DFT results

Ca4Ag (space group I4/m) by HSE -> mean atomic volume 37 Å^3/atom
Sc3Ni2Zn (space group P4/mmm) by GGA-PBEsol -> mean atomic volume 16 Å^3/atom
WTi2Ru5 (space group Fmm2) by HSE (remark: doubtful: it relaxed to a cell whose proportions differ from the given one's by over 8%) -> mean atomic volume 14 Å^3/atom
Mo3TiV2C6 (space group P3m1) by PET-OMAD-S (machine-learned potential) -> mean atomic volume 10 Å^3/atom
GaB2N2P (space group I-4m2), at 6 GPa by TM -> mean atomic volume 9 Å^3/atom
AgAlTe2 (space group P3m1) by MACE-MPA-0+D3(BJ) (machine-learned potential) -> mean atomic volume 26 Å^3/atom; vs lab value: AgAlTe2 (I-42d): volume 29.31 Å³/atom (diffraction)
A15 Zr3Au (space group Pm-3n) by PET-OMat-S (machine-learned potential) -> mean atomic volume 21 Å^3/atom; vs lab value: volume 20.64 Å³/atom (diffraction)
ordered GaP0.8As0.2 (space group I-4m2) by r²SCAN -> mean atomic volume 21 Å^3/atom
ordered Si0.375Ge0.625 (space group P-43m) by GGA-PBEsol -> mean atomic volume 22 Å^3/atom
N2S3O (space group Cc) by PBEsol+D3 -> mean atomic volume 16 Å^3/atom
ordered MgS0.5Se0.5 (space group P-4m2) by DFT-LDA -> mean atomic volume 24 Å^3/atom
scheelite-type BiAsO4 by r²SCAN+rVV10 -> mean atomic volume 13 Å^3/atom; vs lab value: volume 12.58 Å³/atom (diffraction)
Cd7S2Te5 (space group R3m) by r²SCAN+rVV10 -> mean atomic volume 32 Å^3/atom
CsCuCdS2 (space group Cmme) by DFT-LDA -> mean atomic volume 24 Å^3/atom
CaAl2Si2-type BaMg2As2 by N12 -> mean atomic volume 26 Å^3/atom
BiSBr (space group P2_1/m) by DFT-LDA -> mean atomic volume 29 Å^3/atom; vs lab value: BiSBr (Pnma): volume 26.00 Å³/atom (diffraction)
SnPt2Se6 (space group C2/m) by r²SCAN+rVV10 -> mean atomic volume 23 Å^3/atom
ordered Al1.5Ga0.5SiO5 (space group Pnn2) by r²SCAN -> mean atomic volume 11 Å^3/atom
Al3ScO6 (space group R-3) by r²SCAN+D3(BJ) -> mean atomic volume 10 Å^3/atom
ordered In0.6Ga0.4P0.4Sb0.6 (space group R3m), uniaxial strain ∥ [0001]: -1% by HSE -> mean atomic volume 29 Å^3/atom
ordered SrScIn0.75Ga0.25 (space group I4mm) by GGA-PBEsol -> mean atomic volume 30 Å^3/atom
Ta2V3C2N3 (space group P3m1) by GGA-PBEsol -> mean atomic volume 10 Å^3/atom
Pd2Cl3F5 (space group Cm) by PET-MAD-S 1.6 (machine-learned potential) -> mean atomic volume 16 Å^3/atom
Ti2NbSi2 (space group P4/mbm), uniaxial strain ∥ [110]: -3% by OFR2 -> mean atomic volume 15 Å^3/atom